Calculated properties

Cd3S2Se in I-4m2 was studied in Stillinger-Weber (force field), where its modulus of rigidity (Hill average) equals 37.69 GPa, its isotropic Young's modulus in the Voigt–Reuss–Hill (VRH) scheme equals 93.06 GPa, its elastic constant C11 equals 111.3 GPa, its elastic constant C12 equals 26.46 GPa, its elastic constant C13 equals 37.52 GPa and its elastic constant C33 equals 100.4 GPa. Within SevenNet-0 (machine-learned potential), calcium metaniobate in Fm-3m is found to have a bulk modulus B of 187 GPa. Within GGA-PBEsol, ordered Sn0.25Ge0.25Si0.5O2 in Immm (external pressure of 9 GPa) is found to have a static dielectric constant of 12.5. HfTiO4 in I41md (+1.5% biaxial strain in the (001) plane) was studied in DFT-LDA, where its electron band mass equals 1.14 mₑ. AgCuSnBi intermetallic in P3m1 was studied in WC (remark: doubtful: it includes the strain energy of another functional's geometry), where its formation energy equals 0.03 eV per atom. Experiment gives AgGaSe2 (I-42d) a volume of 24.42 Å³/atom (diffraction). chalcopyrite AgGaSe2 in I-42d was studied in PET-OMAD-S (machine-learned potential), where its volume per atom equals 24.3 Å3/atom. Within MACE-MPA-0 (machine-learned potential), the tantalum chromium nitride TaCrN2 in P-6m2 is found to have a lowest optical phonon frequency at Γ (imaginary shown as negative) of 131.2 cm⁻¹. Within MACE-MPA-0 (machine-learned potential), PtCu5 intermetallic in P2/m is found to have a volume per atom of 12.8 Å3/atom. TmCr4C in P6/mmm was studied in GGA-PBE, where its formation energy equals 0.12 eV per atom. the platinum nickel palladium silicide Pt4Ni4Pd3Si5 in Pm ([010], [001] shear strain component = +0.75%) was studied in GGA-PBE, where its DOS within ~0.4 eV of EF equals 0.495 states/eV per atom. the tantalum niobium oxide TaNbO5 in Pmm2 (under biaxial strain of +2% in the (001) plane, other dimensions fixed) was studied in GGA-PBE, where its nearest-neighbor distance averaged over all atoms equals 1.950 Å, its shortest O–neighbor distance in the first coordination shell equals 1.886 Å and its longest O–neighbour distance in the first coordination sphere equals 2.112 Å. ordered AlAs0.8Sb0.2 in I-4m2 ((001)-plane biaxial strain: -1%) was studied in HSEsol, where its theoretical Eg equals 1.71 eV.